We ran r2SCAN on AlAs (Pa-3) and found that its cell volume per atom is 21.1 Å³/atom. Experiment gives AlAs (F-43m) a volume of 22.67 Å³/atom (diffraction). We ran PET-OMat-S (machine-learned potential) on Hf$_{2}$Zr$_{2}$CN$_{3}$ (P3m1, No. 156) (under 3 GPa pressure) and found that its cell volume per atom is 12.0 Å³/atom. When Hf$_{4}$Ru$_{5}$Zn (P4/mmm, No. 123) (under 5 GPa pressure) is calculated with PBEsol, the cell volume per atom is 15.5 Å³/atom. When Ti2Ni (I4/mcm) is calculated with MS-B86bl, the cell volume per atom is 14.8 Å³/atom. Measurements on Ti2Ni (Fd-3m) find a volume of 15.11 Å³/atom (diffraction). When La$_{2}$NiSb (Pnma, No. 62) (under uniaxial strain of -1% in the [001] direction) is calculated with HSEsol, the cell volume per atom is 26.6 Å³/atom. We ran PET-MAD-S 1.6 (machine-learned potential) on ordered CdSe$_{0.75}$Te$_{0.25}$ (R3m, No. 160) and found that its cell volume per atom is 30.4 Å³/atom. We ran rVV10 on C$_{4}$H$_{9}$NO$_{2}$S (P$\bar{1}$, No. 2) (remark: doubtful: the cell isn't fully relaxed) and found that its cell volume per atom is 8.6 Å³/atom. As measured, it has a volume of 8.93 Å³/atom (295 K, diffraction). We ran PET-OMat-S (machine-learned potential) on CoNi$_{4}$Si$_{10}$ (C2/m, No. 12) (under uniaxial strain of -1% in the [001] direction) and found that its cell volume per atom is 13.1 Å³/atom.